Computed values

compound, space group, system, method, result, experiment
K2Mn5O10, C2/m, transition: Curie, r²SCAN+U fit to orders, Curie-Weiss temperature by the fit to orders 124 K, -
Mn2OI2, I4/mmm, transition: Néel, r²SCAN+U+rVV10 fit to orders, Curie-Weiss temperature by the fit to orders -527 K; magnon bandwidth by the fit to orders 43 meV; magnon speed by the fit to orders 12.5 km/s, -
CsCoO2, Pnma, transition: Néel, r²SCAN+U fit to orders, Curie-Weiss temperature by the fit to orders -1464 K; magnon bandwidth by the fit to orders 166 meV; magnon speed by the fit to orders 57.1 km/s, -
MnPtF6, Fm-3m, transition: Néel, r²SCAN+U fit to orders, Curie-Weiss temperature by the fit to orders -98 K; magnon bandwidth by the fit to orders 9 meV; magnon speed by the fit to orders 6.5 km/s, -
RbCoO2, Ama2, transition: Néel, r²SCAN+U fit to orders, Curie-Weiss temperature by the fit to orders -1324 K; magnon bandwidth by the fit to orders 151 meV; magnon speed by the fit to orders 52.4 km/s, -
CsFe2F7, Pmc2_1, transition: Néel, r²SCAN+U fit to orders, Curie-Weiss temperature by the fit to orders -503 K; magnon bandwidth by the fit to orders 49 meV; magnon speed by the fit to orders 18.0 km/s, -
Li3Mn2SnAs, P4mm, transition: Néel, r²SCAN fit to orders, Curie-Weiss temperature by the fit to orders -1161 K, -
Ba3Mn9Sb2As6, I-4m2, transition: Curie, r²SCAN+rVV10 fit to orders, Curie-Weiss temperature by the fit to orders -2057 K, -
Fe3Cl8, P3_121, transition: Néel, r²SCAN+U+rVV10 fit to orders, Curie-Weiss temperature by the fit to orders -45 K, -
MnS2, P-3m1, transition: Curie, r²SCAN+rVV10 fit to orders, Curie-Weiss temperature by the fit to orders 155 K, "MnS2 (pyrite, C2, Pa-3): Curie-Weiss temperature = -598 K"
Mn3TiO6, R3, transition: Curie, r²SCAN+U fit to orders, Curie-Weiss temperature by the fit to orders -37 K, -
CoMnO2, Pmn21, transition: Néel, r²SCAN+U fit to orders, Curie-Weiss temperature by the fit to orders -637 K, -
CoFe2O2F4, P4_2/mnm, transition: Néel, r²SCAN+U fit to orders, Curie-Weiss temperature by the fit to orders -356 K; magnon bandwidth by the fit to orders 59 meV; magnon speed by the fit to orders 11.7 km/s, -
LiNiO2, P-1, -, r²SCAN+U+rVV10 fit to orders, Curie-Weiss temperature by the fit to orders 365 K, "LiNiO2 (R-3m): Curie-Weiss temperature = 29 K (with a little nickel in lithium's place, from the magnetic susceptibility, on a powder)"
FeCrI2F2, I4_122, transition: Néel, r²SCAN+U fit to orders, Curie-Weiss temperature by the fit to orders -26 K; magnon bandwidth by the fit to orders 12 meV; magnon speed by the fit to orders 3.6 km/s, -
K2CoPdF6, P4/mmm, -, r²SCAN+U fit to orders, Curie-Weiss temperature by the fit to orders -475 K; mean-field Néel temperature by the fit to orders 1126 K, -